First-principles data

Ca2Pd3AgIn4 in P-4m2 | MACE-MPA-0 (machine-learned potential) | shear modulus (Hill average) 6.55 GPa | Young's modulus (Hill average) 18.89 GPa | elastic constant C11 54.03 GPa | elastic constant C12 52.06 GPa | elastic constant C13 60.33 GPa | elastic constant C33 84.87 GPa
SrPtIn6 in P4/mmm | MACE-MPA-0 (machine-learned potential) (remark: without LO-TO splitting) | top optical phonon 173 cm-1
Mg5ZnSe3Te3 in P3m1, -0.75% biaxial strain in the (11-20) plane | BLYP | calculated smallest direct gap 1.591 eV
Fe3Pt4Al in Pmmm | PET-OMat-S (machine-learned potential) | shear modulus (Hill average) 106.8 GPa | Young's modulus (Hill average) 274.9 GPa | Poisson's ratio (Hill average) 0.287 | longitudinal speed of sound in a polycrystal 4.872 km/s | transverse speed of sound in a polycrystal 2.661 km/s | elastic Debye temperature 371.8 K
Ru4Cu2NiAl7 in C2/m | r2SCAN (remark: doubtful: it includes the strain energy of another functional's geometry) | energy of formation -0.6 eV/atom
BaGaP2O8 in C2/m | r2SCAN | reflectance at 589 nm 2.795 % | refractive index at 589 nm 1.353 | extinction coefficient at 589 nm 0.176 | refractive index at 193 nm 1.809 | extinction coefficient at 193 nm 0.002
6H-SiC in P63mc | PBEsol | volume 10 Å³/atom; vs lab value: volume 10.36 Å³/atom (6-layer polytype, diffraction)
ordered GaSe0.75S0.25 in Pm | LDA (remark: doubtful: it includes the strain energy of another functional's geometry) | energy relative to the Cm order with 39% unlike pairs 0.300 meV/atom
FeAu8 in I4/mmm | PBEsol+DMFT | largest lasting moment of a d shell in the paramagnet 2.766 μB | largest instantaneous moment of a d shell 2.847 μB
Fe7Co2Al3 in Cm | PBEsol+DMFT | largest lasting moment of a d shell in the paramagnet 2.237 μB | largest instantaneous moment of a d shell 2.554 μB
ilmenite-type CdSnO3, +2.4% uniaxial strain along [1-100] | PET-MAD-S 1.6 (machine-learned potential) | volume 13 Å³/atom
Ga2SnI6 in R3 | SevenNet-0+D3(BJ) (machine-learned potential) | volume 39 Å³/atom
YTiTaO6 in P-31c | rSCAN | volume 12 Å³/atom
NbCd3 in Pm-3m | LDA | calculated band gap 0.0 eV
Sc4AlSiNO8 in P2_1/c, on the lattice of Y4AlSiNO8 | PBEsol | calculated smallest direct gap 3.511 eV
Mg2Cd2ZnS5 in Cm | r2SCAN | mean electron mass 0.23 m_e
wurtzite-stannite Cu2CdSiSe4 | LDA (remark: doubtful: the gap is so narrow that the bands may be inverted) | mean electron mass 0.05 m_e
TiPdPb in F-43m | LDA | calculated band gap 0.4 eV
NaAc2FeS6 in Fm-3m | r²SCAN+rVV10 | volume 21 Å³/atom
TiSi3NbC5 in P3m1 | r2SCAN | volume 12 Å³/atom
Ga4P3N in Pm-3m, on the lattice of Ga4As3N | PBEsol | calculated band gap 0.0 eV
ScFeSb in P6_3mc, no spin | PBEsol | density of states within about 0.4 eV of the Fermi level 1.062 states/eV per atom | energy relative to the ferromagnetic start 66.76 meV per Fe atom
FeN in F-43m, on the lattice of ZnN | SevenNet-0 (machine-learned potential) | elastic constant C11 12.19 GPa | elastic constant C12 -42.01 GPa | elastic constant C44 20.82 GPa
PtNi4 in I4/m, +2.4% biaxial strain in the (001) plane | MACE-MPA-0 (machine-learned potential) | volume 12 Å³/atom
V5CuFe4 in P4/mmm | rVV10 | energy of formation -0.1 eV/atom
GaAl6P7 in R3m | r2SCAN | calculated smallest direct gap 2.633 eV
CuInSnTeSe3 in P1, +2.4% uniaxial strain along [010] | HSE06 | longest distance from Cu to its first shell of neighbours 2.624 Å | mean transverse strain -0.745 %
Ta6MoW4Ir in Imm2 | r²SCAN+rVV10 (remark: doubtful: it includes the strain energy of another functional's geometry) | energy of formation -0.2 eV/atom
ordered MoS0.5Se1.5 in Pmm2 | r²SCAN+rVV10 (remark: doubtful: it includes the strain energy of another functional's geometry) | energy relative to the P21/m order 0.670 meV/atom
NbW2S5Te in Cm, -1.5% biaxial strain in the (010) plane | r²SCAN+D3(BJ) | calculated band gap 0.0 eV
Mg2C3 in Pnnm, +2% biaxial strain in the (001) plane, other dimensions held | r2SCAN | calculated smallest direct gap 2.795 eV
Na3Ag3Sb2 in R-3m | PBEsol | median energy of the optical transitions 1.794 eV